ZnAu2Cl4 (space group I-4); r2SCAN+rVV10; average volume per atom 23.5 Å3/atom
La4Ac2B2N7 (space group C2/m); LDA; average volume per atom 15.6 Å3/atom
LiSrBi (space group P63/mmc); r²SCAN; average volume per atom 29.6 Å3/atom
Li3Pt4Al (space group P-6m2); r²SCAN; average volume per atom 13.7 Å3/atom
K2PtH6 (space group Fm-3m); vdW-DF3-opt2; average volume per atom 14.4 Å3/atom
MgHg2ZnS4 (space group P-4m2); r²SCAN; average volume per atom 23.4 Å3/atom
CsNaSiF6 (space group F-43m); HSE06; average volume per atom 16.7 Å3/atom
SrZn2 (space group Imma); r²SCAN; average volume per atom 23.4 Å3/atom [experiment: volume = 24.28 Å³/atom (diffraction)]
La2ThO4Se (space group P4/mmm); r²SCAN; average volume per atom 18.4 Å3/atom
Pt5TlAs (space group P4/mmm); r²SCAN; average volume per atom 16.7 Å3/atom
KLiBeF4 (space group R3); r2SCAN+rVV10; average volume per atom 14.0 Å3/atom
ReBe12 (space group I4/mmm); r²SCAN; average volume per atom 8.2 Å3/atom
defect chalcopyrite HgAl2Se4; r²SCAN; average volume per atom 26.1 Å3/atom [experiment: volume = 24.99 Å³/atom (diffraction)]
K3OCl (space group Pm-3m); HSE06; average volume per atom 27.6 Å3/atom
MgZn3Ti2O8 (space group C2/c); PBE0; average volume per atom 10.7 Å3/atom
PdSc2N2 (space group I4/mmm); r²SCAN; average volume per atom 12.5 Å3/atom
PbCdSe2 (space group R-3m); r2SCAN+rVV10; average volume per atom 25.6 Å3/atom
NaSbF6 (space group R-3); r2SCAN+rVV10; average volume per atom 14.0 Å3/atom [experiment: NaSbF6 (Fm-3m): volume = 17.13 Å³/atom (diffraction)]
Rb4MgZnO4 (space group I222); r²SCAN; average volume per atom 18.9 Å3/atom
ordered ZrSe1.5S1.5 (space group Pm); HSE06+D3; average volume per atom 21.3 Å3/atom
Zr3MoSb2 (space group P-4m2); PBEsol; average volume per atom 20.7 Å3/atom
OsSb2 (space group Pnnm); r²SCAN; average volume per atom 21.7 Å3/atom [experiment: volume = 20.95 Å³/atom (diffraction)]
RuZnH2 (space group R-3m); r²SCAN; average volume per atom 8.3 Å3/atom
ordered Li2Ge0.5Si0.5 (space group Amm2); r²SCAN; average volume per atom 14.8 Å3/atom
Hg2Zn2(SO4)3 (space group C2/c); r2SCAN+rVV10; average volume per atom 13.4 Å3/atom
AlAsO4 (space group I-4); r2SCAN+rVV10; average volume per atom 15.7 Å3/atom [experiment: volume = 13.29 Å³/atom (diffraction)]
ThOCl (space group P4/nmm); r²SCAN; average volume per atom 18.4 Å3/atom
YbMg2Sb2 (space group P-3m1); r2SCAN+rVV10; average volume per atom 27.5 Å3/atom [experiment: volume = 28.24 Å³/atom (diffraction)]
LiAl3 (space group I4/mmm); r²SCAN; average volume per atom 16.0 Å3/atom
Cr2VN3 (space group P-62m); r²SCAN; average volume per atom 8.2 Å3/atom
NaVO3 (space group Cm); r²SCAN; average volume per atom 11.6 Å3/atom [experiment: NaVO3 (Cc): volume = 13.74 Å³/atom (diffraction)]
CaAlB3O7 (space group Cmme); r²SCAN; average volume per atom 8.5 Å3/atom [experiment: volume = 8.51 Å³/atom (diffraction)]